{"compound": "bcc Ta", "system": "uniaxially strained by +1% along [001]", "method": "PBEsol", "DOS within ~0.2 eV of EF [states/eV per atom]": 1.334, "Fermi-surface average of vF [10⁵ m/s]": 6.028, "free-carrier plasma energy averaged over all directions [eV]": 9.065, "in-plane Drude plasma frequency [eV]": 9.117, "Drude plasma frequency for light polarized along c [eV]": 8.959, "direction-averaged ρλ [10⁻¹⁶ Ω m²]": 4.144, "experiment": "unstrained Ta (Im-3m): plasma energy 6.2 eV, plasma energy 7.2 eV (295 K, Drude fit)"}
{"compound": "Mg2CdO3", "space_group": "P-3m1", "method": "r2SCAN", "volume per atom [Å³ per atom]": 10.5}
{"compound": "ordered In0.25Ga0.5Al0.25", "space_group": "P4/mmm, no. 123", "method": "r2SCAN", "formation energy from the elements [eV atom⁻¹]": 0.17}
{"compound": "Li2ThPbSe4", "space_group": "P2/m, no. 10", "method": "r2SCAN", "directionally averaged hole effective mass (harmonic mean) [m_0]": 0.643}
{"compound": "Fe3Ni2", "space_group": "I4/mmm, no. 139", "method": "SOGGA", "volume per atom [Å³ per atom]": 10.7}
{"compound": "Cd4Cu", "space_group": "I4/mmm, no. 139", "method": "PET-OMat-S (machine-learned potential)", "volume per atom [Å³ per atom]": 20.0}
{"compound": "Ca2NiAuIn4", "space_group": "Amm2", "method": "PBEsol", "polycrystalline longitudinal elastic wave velocity vl [km s⁻¹]": 3.815, "vt (polycrystal) [km s⁻¹]": 2.087, "Debye temperature ΘD from the average sound velocity [K]": 247.4}
{"compound": "BaSrCd2F8", "space_group": "Cm, no. 8", "method": "PBEsol", "formation energy from the elements [eV atom⁻¹]": -2.99}
{"compound": "In3GaP3Sb", "space_group": "R3m", "system": "+1.5% uniaxial strain along [1-100]", "method": "PET-OMat-S (machine-learned potential)", "E_strained − E_unstrained [meV/atom]": 1.576, "axial stress under uniaxial loading (tensile positive) [GPa]": 1.230}
{"compound": "TaNb3C2Se4", "space_group": "Cm, no. 8", "method": "HSE06+D3(BJ)", "computed Eg [eV]": 0.00}
{"compound": "MnPt8", "space_group": "I4/mmm", "system": "+4.5% shear strain between [100] and [001]", "method": "r2SCAN", "DOS within ~0.2 eV of EF [states/eV per atom]": 0.956, "spin polarization ratio near the Fermi energy [%]": 14.83, "largest local magnetic moment (spin contribution) [Bohr magnetons]": 4.113, "E_strained − E_unstrained [meV/atom]": 10.46, "τ [GPa]": 4.893}
{"compound": "ordered Si0.5Ge0.125Sn0.375", "space_group": "Pmm2, no. 25", "system": "(010) in-plane biaxial strain of +1.6%, no out-of-plane cell relaxation", "method": "MACE-MPA-0 (machine-learned potential)", "frequency of the lowest Γ-point optical mode (negative values denote imaginary frequencies) [cm⁻¹]": 64.08}
{"compound": "Na3In2GaO6", "space_group": "C2/m", "method": "LDA", "remark": "doubtful: it includes the strain energy of another functional's geometry", "formation energy from the elements [eV atom⁻¹]": -1.95}
{"compound": "Heusler TiCu2Al", "system": "uniaxially strained by +3% along [110]", "method": "HISS", "DOS within ~0.2 eV of EF [states/eV per atom]": 0.332, "Fermi-surface average of vF [10⁵ m/s]": 6.426, "E_strained − E_unstrained [meV/atom]": 4.813, "axial stress under uniaxial loading (tensile positive) [GPa]": 4.690}
{"compound": "In2Al3N3P2", "space_group": "R3m, no. 160", "system": "at the lattice parameters of Ga2Al3N3P2", "method": "HSE06", "computed Eg [eV]": 0.00}
{"compound": "Rh3Zn", "space_group": "P6_3/mmc, no. 194", "method": "PBEsol", "phonon-limited in-plane resistivity ρab at 300 K [micro-ohm cm]": 29.29, "phonon contribution to the c-axis resistivity at 300 K [micro-ohm cm]": 61.16, "λ": 0.571, "electron mean free path (EMFP) at 300 K [nm]": 3.407}